In the lab, Mg2Si (Fm-3m) shows a smallest direct gap of 2.17 eV (roughly, at 77 K, by reflectivity). Within GW (G₀W₀@PBE), Mg2Si (Fm-3m) is found to have a computed smallest direct gap of 2.438 eV.
Within PBE, a two-dimensional crystal of ordered Zr0.5Hf0.5SSe is found to have a nearest-neighbor distance averaged over all atoms of 2.594 Å, a vertical height h between the lowest and highest atoms of 3.221 Å, an a of 3.723 Å, a b of 6.442 Å and a mean Hf-site bond distance (CN = 6) of 2.619 Å.
Ti2P (P-62m) was studied in PBE, where its density of states within about 0.2 eV of the Fermi energy equals 0.851 states/eV per atom.
Within WC, ordered AgGa1.75Al0.25 (Amm2) is found to have a ΔHf of 0.0 eV atom⁻¹.
Within PBE0, Ta3VO10 (Pm) ((001)-plane biaxial strain: +2%, cell clamped out of plane) is found to have a computed smallest direct gap of 3.659 eV.
HfTi2MoN4 (P3m1) (pressure: 6 GPa) was studied in vdW-DF-cx, where its density of states within about 0.2 eV of the Fermi energy equals 0.548 states/eV per atom.
Al2HgSn (Cm) was studied in MACE-MPA-0 (machine-learned potential) (remark: doubtful), where its volume per atom equals 22 Å^3/atom.
ordered Hf0.25Zr0.25Ti0.5O2 (Pm) (uniaxial strain ∥ [010]: +3%, transverse dimensions constant) was studied in PBEsol, where its strain energy Es equals 6.414 meV atom⁻¹ and its axial stress under uniaxial loading (tensile positive) equals 6.763 GPa.
Ge3C (P-3m1) was studied in PET-OMat-S (machine-learned potential), where its volume per atom equals 18 Å^3/atom.
GeSi13 (R3m) was studied in TPSS, where its computed VBM–CBM gap equals 0.6 eV.
CsN2 (I4/mmm) was studied in PBE, where its volume per atom equals 26 Å^3/atom.
Within PBE, Hf2HgN2 (P4mm) is found to have a computed VBM–CBM gap of 0.0 eV.
Pd7Ni6Hg6Al7 (R-3) was studied in PBE, where its maximum spin magnetic moment on a single atom equals 0.000 Bohr magnetons.
ordered Sn0.4Ge0.6Te (C2/m) ((001)-plane biaxial strain: +1.5%, cell clamped out of plane) was studied in PBEsol, where its strain energy Es equals 4.880 meV atom⁻¹ and its avg. in-plane stress (+ = tension) equals 1.893 GPa.
Hf2ZrCN2 (I4/mmm) (-1.6% (001) biaxial strain) was studied in PET-MAD-S 1.6 (machine-learned potential), where its strain energy Es equals 11.24 meV atom⁻¹ and its avg. in-plane stress (+ = tension) equals -9.774 GPa.
alpha-Fe2O3 (ferromagnetic (10-10) planes stacked antiferromagnetically) was studied in LAK (remark: doubtful: it includes the strain energy of another functional's geometry), where its E − EFM (reference started ferromagnetic) equals -217.9 meV per Fe atom.